{"formula": "wurtzite zinc sulphide", "case": "+2.25% strain along [11̄00], no Poisson relaxation", "xc": "GGA-PBEsol", "elastic strain energy [meV per atom]": 3.390, "σ (uniaxial, tension positive) [GPa]": 2.738}
{"formula": "ZrAuCl₆", "sg": "P1̄", "case": "ε_biax = -2% in the (010) plane", "xc": "rVV10", "atomic volume [Å³/atom]": 24.8}
{"formula": "PbAl2O4", "sg": "P6322", "xc": "GGA-PBEsol", "hole effective mass (harmonic mean over directions) [mₑ]": 3.369}
{"formula": "disilicon dinitride oxide", "sg": "Cmc2₁", "case": "ε_biax = +3% in the (001) plane", "xc": "GGA-PBEsol", "lowest optical phonon frequency at Γ (imaginary shown as negative) [cm⁻¹]": 189.3, "mean κ_lat (T = 300 K) [W m-1 K-1]": 99.92, "directionally averaged lattice thermal conductivity at 300 K without isotope scattering [W m-1 K-1]": 101.7}
{"formula": "Mg₃GeSe₄", "sg": "I4̄2m", "xc": "GGA-PBEsol", "remark": "without LO-TO splitting", "highest phonon wavenumber at q = 0 (without LO–TO splitting) [cm⁻¹]": 280}
{"formula": "K2SrCdBiSb", "sg": "I212121", "xc": "HSE", "formation energy from the elements [eV atom⁻¹]": -0.65}
{"formula": "BeZn3S4", "sg": "Amm2", "xc": "r²SCAN", "hole effective mass (harmonic mean over directions) [mₑ]": 0.478}
{"formula": "Sr2Zn3Al", "sg": "P-6m2", "xc": "GGA-PBEsol", "in-plane ρλ product [10⁻¹⁶ Ω m²]": 11.45, "ρ_0 × λ (∥ c) [10⁻¹⁶ Ω m²]": 13.75, "ν_VRH": 0.259, "longitudinal acoustic velocity (polycrystalline average) [km/s]": 4.003, "speed of sound (shear waves, polycrystal) [km/s]": 2.284, "Debye temperature from elastic constants [K]": 260.4}
{"formula": "CaLa2Ga3", "sg": "P4/mmm", "xc": "LDA", "atomic volume [Å³/atom]": 23.9}
{"formula": "Ti₂PdAg", "sg": "Fm3̄m", "xc": "r²SCAN+rVV10", "density of states within about 0.2 eV of the Fermi energy [states/eV per atom]": 0.991, "average Fermi velocity [10⁵ m/s]": 3.129, "electron spin polarization in an energy window around E_F [%]": 33.07, "maximum atom-resolved spin moment [μ_B]": 0.929}
{"formula": "PbCd₃Se₃Te", "sg": "Pmm2", "case": "ε_biax = +1.5% in the (010) plane", "xc": "r²SCAN", "longest Se bond length in the first coordination shell [Å]": 2.988, "ε_zz (z normal to the (010) plane) [%]": -1.809}
{"formula": "ScBiS₃", "sg": "P2₁/m", "xc": "WC", "atomic volume [Å³/atom]": 24.9}
{"formula": "Ga₂Al₂BAs₅", "sg": "R3m", "case": "ε_biax = +1% in the (101̄0) plane", "xc": "PET-OMat-S+D3(BJ) (machine-learned potential)", "atomic volume [Å³/atom]": 21.3}
{"formula": "Sr₂Cr₃As₂O₂", "sg": "I4̄m2", "case": "external pressure of 12 GPa", "experimental value": "Sr2Cr3As2O2 (I4/mmm) at ambient pressure: ordered moment = 2.68 μB (for Cr, neutron powder diffraction)", "xc": "LDA+U", "density of states within about 0.2 eV of the Fermi energy [states/eV per atom]": 0.249, "electron spin polarization in an energy window around E_F [%]": 0.32, "maximum atom-resolved spin moment [μ_B]": 3.711}
{"formula": "ordered Ba₀.₅Sr₀.₅NbO₃", "sg": "Fm3̄m", "case": "external pressure of 10 GPa", "xc": "r²SCAN", "a-axis lattice constant [Å]": 8.010, "crystal density [g cm⁻³]": 6.551, "mean nearest-neighbour distance [Å]": 2.168, "minimum first-shell coordination distance d_min of Ba [Å]": 2.832, "longest Ba bond length in the first coordination shell [Å]": 2.832, "ΔV/V [%]": -4.688}
{"formula": "SbAlF₆", "sg": "R3̄", "xc": "GGA-PBEsol", "formation energy from the elements [eV atom⁻¹]": -2.87}